DFT results

When Co2AgCu2In [P-6m2] is calculated with GGA-PBEsol, the total magnetic moment per atom is 0.44 μB per atom.
We ran r²SCAN on CoPtNi5 [R3m, no. 160] and found that its volume is 11.5 A^3/atom.
When Tm2PdPtSb2 [P-4m2, no. 115] is calculated with r²SCAN (remark: doubtful: the average over energy may be far from the value at the Fermi level itself, and can even change the other way), the near-Fermi-level density of states (DOS, window half-width ≈ 0.2 eV) is 1.081 states/eV per atom.
When PtGe2 [Pnnm, no. 58] is calculated with HSE, the bulk modulus B0 is 134 GPa.
When LaZrNbO6 [P-31c] is calculated with DD-PBE0, the calculated Eg (direct) is 6.061 eV.
When rock salt InP [Fm-3m, no. 225] (+2.4% uniaxial strain along [110]) is calculated with GGA-PBEsol, the volume is 20.4 A^3/atom. Experimentally, unstrained InP (F-43m) has a volume of 25.03 Å³/atom (diffraction).
When Sr2SH2 [P-3m1, no. 164] (+2.25% shear strain between [1-100] and [0001]) is calculated with WC, the calculated Eg (direct) is 2.890 eV.
We ran r²SCAN on K2InGaTe4 [I-4] (I-4 order with 100% unlike pairs) and found that its volume is 38.6 A^3/atom.
When Hf3InO [Cmcm, no. 63] is calculated with GGA-PBEsol, the near-Fermi-level density of states (DOS, window half-width ≈ 0.2 eV) is 0.464 states/eV per atom.
We ran MS-B86bl on PdAl2 [Fm-3m, no. 225] (at 8 GPa) and found that its calculated electronic band gap is 0.00 eV.
When MoIr3Pt2 [C2/m] (on the lattice of MoIr3Co2) is calculated with HSE, the calculated electronic band gap is 0.00 eV.
When CsPbSiO3F [P-6m2, no. 187] is calculated with r²SCAN, the volume is 20.2 A^3/atom.
We ran optB88-vdW on C2N4O4S3 [C2/c, no. 15] (at 3 GPa) and found that its effective mass of electrons is 2.78 m0.
When ordered Zr0.5Ti0.5Ir3 [Fm-3m, no. 225] is calculated with r²SCAN, the near-Fermi-level density of states (DOS, window half-width ≈ 0.2 eV) is 0.700 states/eV per atom.
We ran DFT-LDA on NaAgGa2S4 [I-42m, no. 121] and found that its calculated electronic band gap is 1.08 eV.
We ran HSE on CsY2TlTe4 [P-6m2, no. 187] and found that its heat of formation is -1.44 eV per atom.
When AgNbO3 [R-3, no. 148] is calculated with GGA-PBEsol, the calculated Eg (direct) is 2.252 eV. Experimentally, AgNbO3 (Pbcm) has a band gap of 2.8 eV (polycrystal, UV-vis absorption).
When rock salt ScN [Fm-3m, no. 225] is calculated with r²SCAN (remark: without LO-TO splitting), the highest phonon wavenumber at q = 0 (without LO–TO splitting) is 306 1/cm. As measured, ScN (Fm-3m) has a highest zone-centre phonon of 340.7 cm⁻¹ (film, spectroscopic ellipsometry).
When C4H5N3O5 [P-1, no. 2] (at 3 GPa) is calculated with DFT-LDA (remark: doubtful), the effective mass of electrons is 4.20 m0.
We ran HSE on GaAlBAs3 [Cm, no. 8] and found that its bulk modulus B0 is 89 GPa.
We ran r2SCAN+D3(BJ) on Cu2ZnTiS4 [I-4] and found that its effective mass of electrons is 0.80 m0.
We ran HSE06+D3(BJ) on C10H10F6IN2P [C2/m, no. 12] (remark: doubtful) and found that its directionally averaged hole effective mass (harmonic mean) is 1.595 m0.
We ran r²SCAN on In2Al4Sb3As3 [P3m1, no. 156] and found that its heat of formation is -0.32 eV per atom.
When Eu2H3Br [P-3m1, no. 164] is calculated with GGA-PBEsol, the maximum local spin moment is 6.621 μB.
When Sc5HfCu4 [P4/mmm, no. 123] is calculated with AM05 (remark: doubtful: it includes the strain energy of another functional's geometry), the heat of formation is -0.17 eV per atom.
When PbHg3SeTe3 [Pmm2, no. 25] is calculated with GGA-PBEsol, the heat of formation is -0.14 eV per atom.
When Ne [Im-3m, no. 229] (+2% biaxial strain in the (001) plane) is calculated with HSE06+D3 (remark: doubtful: two programs disagree under rVV10), the directionally averaged hole effective mass (harmonic mean) is 5.793 m0.
When YCr2AlO6 [R3, no. 146] (R3 order with 12% unlike pairs) is calculated with TM (remark: not the ground state; doubtful: it includes the strain energy of another functional's geometry), the configurational energy relative to the ordered R3 structure containing 100% unlike pairs is -1.981 meV/atom.
We ran HSE on FeAgO4 [I-4, no. 82] (+0.8% biaxial strain in the (100) plane) (remark: doubtful) and found that its calculated electronic band gap is 0.64 eV.
When Zn3P2O8 [P-1] (-2.25% uniaxial strain along [010]) is calculated with r²SCAN, the volume is 11.1 A^3/atom. In experiments on unstrained Zn3P2O8 (C2/c), the volume is 12.80 Å³/atom (diffraction).
When MgHg2ZnTe4 [Pmm2, no. 25] (-1% uniaxial strain along [001]) is calculated with HSE, the volume is 33.2 A^3/atom.
When TiPtS4 [I41md, no. 109] is calculated with r²SCAN, the cell parameter a is 7.953 angstrom, the cell length c is 7.235 angstrom, the mass per unit volume is 5.388 g cm⁻³ and the mean nearest-neighbor separation is 2.348 angstrom.